mBJ run on AlCu2O4Sc (#12), +6.75% shear strain between [010] and [100] finished: computed min. direct gap = 2.222 eV
HSE run on cubic SrTiO3 (Pm-3m), -3% biaxial strain in the (111) plane finished: computed min. direct gap = 3.569 eV [lab value: unstrained SrTiO3 (Pm-3m): smallest direct gap 3.74 eV (photoelectrolysis quantum efficiency)]
rSCAN run on Ba3O8SrTi2 (#38), on the lattice of Ba3SrZr2O8 finished: computed min. direct gap = 2.150 eV
PBE+D3(BJ) run on BiSSbTe2 (#160) finished: computed min. direct gap = 0.413 eV
HSE run on HfO8TiZr2 (#35), -1.5% biaxial strain in the (001) plane finished: computed min. direct gap = 4.335 eV
r²SCAN run on LaNbO6Pb2 (#25) finished: computed min. direct gap = 2.369 eV
GGA-PBEsol run on ordered Mg0.5Zn0.5O (#8), -1% biaxial strain in the (100) plane finished: computed min. direct gap = 1.955 eV [lab value: Mg0.5Zn0.5O (alloy, P63mc): band gap 4.5 eV (film)]
PBE0 run on CuS3Ta (#62), -2.25% uniaxial strain along [001] (remark: doubtful: the step to a band edge, which was taken from another method's bands, may not hold here) finished: computed min. direct gap = 1.669 eV [lab value: unstrained CuS3Ta (Pnma): band gap 1.24 eV (photoluminescence)]